DFT results

r2SCAN+SOC run on Mo-Rh-Ga compound MoRh₆Ga [P4/mmm], +2.4% [100] uniaxial strain finished: calculated band gap = 0.00 eV
DFT-PBEsol run on Al₇PAs₂Sb₄ [R3m], pressurized to 2 GPa finished: calculated band gap = 0.38 eV
rMS-RPBEl run on lanthanum tungsten oxide LaWO₄ [C2/c], (010)-plane biaxial strain: +2%, cell clamped out of plane finished: calculated band gap = 0.00 eV
HSE06@PBE run on barium bismuth tantalum oxide Ba₂BiTaO₆ [R3̄] finished: calculated band gap = 3.66 eV [experiment: Ba2BiTaO6 (R-3): band gap = 3.2 eV (film, 40 nm, optical absorption)]
DFT-HSE06 run on RbCuF6 [R-3m], on the lattice of RbAgF6 finished: calculated band gap = 2.58 eV
r2SCAN+SOC run on Ta12RhAuSb2 [Pmm2], +1.6% biaxial strain in the (001) plane finished: calculated band gap = 0.00 eV
DFT-HSE06 run on Pt-Mg compound Pt₂Mg₃ [P3̄m1] finished: calculated band gap = 0.00 eV
vdW-DF-cx run on Co-Pd-In compound CoPd₄In [Cmmm] finished: calculated band gap = 0.00 eV
r2SCAN+SOC run on Ca5Pb4Al [P4/mmm] finished: calculated band gap = 0.00 eV
DFT-HSE06 run on CrIr2Ni9 [P4/mmm], on the lattice of CrFe2Ni9 finished: calculated band gap = 0.00 eV
rev-vdW-DF2 run on 3R-Nb₂CS₂, +1.6% strain along the [112̄0] axis, no transverse cell relaxation finished: calculated band gap = 0.00 eV [experiment: unstrained Nb2CS2 (MXene): band gap = 0 eV (a metal, no gap)]
DD-PBE0 run on CsScSSe [R3m] finished: calculated band gap = 2.39 eV
r2SCAN0 run on CO₂ [P4₂/mnm] finished: calculated band gap = 9.44 eV
DFT-HSE06 run on Ge2Bi2Te5 [Cm] finished: calculated band gap = 0.40 eV
MS2 run on FePtAuCu [I-4m2] finished: calculated band gap = 0.00 eV
B1WC run on zirconium tin telluride ZrSnTe₄ [Cmc2₁], +1.5% [010] uniaxial strain finished: calculated band gap = 0.90 eV
DFT-HSE06 run on Ti-Ni-Zn-Al compound Ti₂Ni₄ZnAl [P3̄m1], -2.4% [11̄00] uniaxial strain finished: calculated band gap = 0.00 eV
DFT-PBEsol run on Sr-Ir-In compound SrIr₂In₉ [P6/mmm], -2.4% equibiaxial strain in (112̄0) finished: calculated band gap = 0.00 eV
DFT-HSE06 run on sodium gold cobalt oxide Na₂AuCoO₄ [Pm], -2% equibiaxial strain in (100) finished: calculated band gap = 3.55 eV
HISS run on Sr-Ir-Rh-Zn compound Sr₂IrRhZn₄ [Amm2] finished: calculated band gap = 0.00 eV
DFT-PBEsol run on magnesium chromium oxide MgCr₅O₈ [F4̄3m] finished: calculated band gap = 0.00 eV
PBEsol+DMFT run on ruthenium iron phosphide RuFeP₂ [P2₁/m], -0.5% equibiaxial strain in (001) finished: calculated band gap = 0.00 eV
DFT (LDA) run on MgPb₃S₃Se [R3m] finished: calculated band gap = 0.20 eV
DFT-PBEsol run on mu-Nb₇Co₆, +0.5% [112̄0] uniaxial strain finished: calculated band gap = 0.00 eV
DFT-HSE06 run on lead magnesium chloride PbMg₂Cl₆ [P3̄1m] finished: calculated band gap = 5.24 eV
r2SCAN+rVV10 run on HfTaSe₃Te [P3m1] finished: calculated band gap = 0.00 eV
DFT-HSE06 run on U2Ni2In [P4/mbm], +2.4% biaxial strain in the (001) plane finished: calculated band gap = 0.00 eV
DFT-PBEsol run on Sc4Ni6SiGe [P-3m1], +0.8% uniaxial strain along [11-20] finished: calculated band gap = 0.00 eV
r2SCAN+SOC run on Ba-Zn-Cd compound Ba₅ZnCd₅ [Amm2], +1% equibiaxial strain in (001) finished: calculated band gap = 0.00 eV
PBEsol+DMFT run on Mn-Fe compound Mn₄Fe [I4/m] finished: calculated band gap = 0.00 eV
DFT-HSE06 run on Ag₂CdSiTe₄ [C2] finished: calculated band gap = 1.44 eV
DD-r2SCANH run on beta-InSe [P63/mmc], started as P63/mmc finished: calculated band gap = 1.55 eV [experiment: band gap = 1.27 eV (300 K, optical absorption)]